Simulation summary

r²SCAN+SOC predicts that molybdenum vanadium nitride (MoV₂N) (C2/m) has a formation energy of -0.67 eV/atom.
DFT (PBEsol) gives Rh5Zn (P4/mmm) (+1.6% biaxial strain in the (001) plane) a mean atomic volume of 13.6 Å³ per atom.
DD-r²SCANH predicts that SrZnO2 (Pnma) (at 12 GPa) has a computed band gap of 4.96 eV. Measurements on SrZnO2 (Pnma) find a band gap of 3.95 eV (nanostructure, optical absorption edge).
vdW-DF3-opt1 gives LaRhTe (F-43m) a mean atomic volume of 25.1 Å³ per atom.
r²SCAN+D3(BJ) gives ScAs3Se6 (R3m) a computed smallest direct gap of 0.870 eV.
DFT (PBEsol) predicts that indium tungsten nitride (InWN₃) (P2₁/m) has a K0 of 93 GPa.
HSE06 hybrid DFT predicts that lead magnesium zinc selenide (PbMg₂ZnSe₄) (Pm) (using the PbCd₂ZnSe₄ cell parameters) (remark: without LO-TO splitting) has a highest phonon wavenumber at q = 0 (without LO–TO splitting) of 271 cm-1.
r2SCAN meta-GGA predicts that MgZn₄Se₃Te₂ (R3m) (biaxial ε∥ = -1%, (0001) plane) (remark: without LO-TO splitting) has a highest phonon wavenumber at q = 0 (without LO–TO splitting) of 318 cm-1.
GW (G0W0 from r²SCAN) gives Rb2CsKAg4S4 (C2/m) (-1% biaxial strain in the (100) plane) a computed smallest direct gap of 1.255 eV.
DFT-LDA gives HgZn₄Se₄Te (Imm2) a min. optical phonon freq. at Γ (imag. as negative) of 28.22 cm-1.
r2SCAN meta-GGA predicts that calcium titanium nitride (CaTiN₂) (P4/nmm) (using the CaHfN₂ cell parameters) has a min. optical phonon freq. at Γ (imag. as negative) of 33.76 cm-1.
PET-MAD-S 1.6 (machine-learned potential) gives Ti₂Cd intermetallic (C2/m) a mean atomic volume of 18.2 Å³ per atom. Measurements on Ti2Cd (I4/mmm) find a volume of 18.36 Å³/atom (diffraction).
r2SCAN meta-GGA predicts that ordered Mg₀.₇₅Cd₀.₂₅S (Cmmm) has a computed smallest direct gap of 2.221 eV.
AM05 predicts that NbW intermetallic (Cmmm) has a DOS within ~0.2 eV of EF of 0.668 states/eV per atom, a mean magnitude of the group velocity on the Fermi surface of 7.089 10⁵ m/s, a ħω_p (directional average) of 7.985 eV and a bulk resistivity × MFP, directional mean of 6.778 10⁻¹⁶ Ω m².
PET-MAD-S 1.6 (machine-learned potential) predicts that GaAl₃P₂Sb₂ (R3m) (under +2.4% shear between [112̄0] and [11̄00]) has an E_strained − E_unstrained of 1.691 meV per atom and a stress in shear of 0.882 GPa.
DFT (PBEsol) predicts that Ag2HgSiS3Se (Cm) (remark: without LO-TO splitting) has a highest phonon wavenumber at q = 0 (without LO–TO splitting) of 491 cm-1.
AM05 predicts that ScZrRuCu intermetallic (F4̄3m) has a DOS within ~0.2 eV of EF of 0.665 states/eV per atom.
PET-MAD-S 1.6 (machine-learned potential) predicts that ordered Sn₀.₄Ge₀.₂Si₀.₄ (R3̄m) (biaxial ε∥ = +1.6%, (0001) plane) has an E_strained − E_unstrained of 4.572 meV per atom and an avg. in-plane stress (+ = tension) of 1.740 GPa.
HSE06 hybrid DFT gives Cs₄Li₄Te₃Se (I4mm) a computed smallest direct gap of 3.127 eV.
DFT (PBEsol) predicts that L12 TiIr₃ (Pm3̄m) (biaxial ε∥ = +2%, (111) plane) has a DOS within ~0.2 eV of EF of 0.709 states/eV per atom, a mean magnitude of the group velocity on the Fermi surface of 4.691 10⁵ m/s, an E_strained − E_unstrained of 24.54 meV per atom and an avg. in-plane stress (+ = tension) of 13.21 GPa.
HSE06 hybrid DFT predicts that HfAl₅ intermetallic (Cmmm) (+2% [001] uniaxial strain, lateral dimensions fixed) has a min. optical phonon freq. at Γ (imag. as negative) of 148.7 cm-1.
MACE-MPA-0 (machine-learned potential) predicts that scandium zirconium gallium oxide (Sc₂ZrGaO) (P4/mmm) has a K0 of 111 GPa.
r2SCAN meta-GGA gives Na₃NbS₂Se₂ (Fmm2) a mean atomic volume of 24.6 Å³ per atom.
DFT (PBEsol) gives niobium monoselenide (P6₃/mmc) a formation energy of -0.67 eV/atom.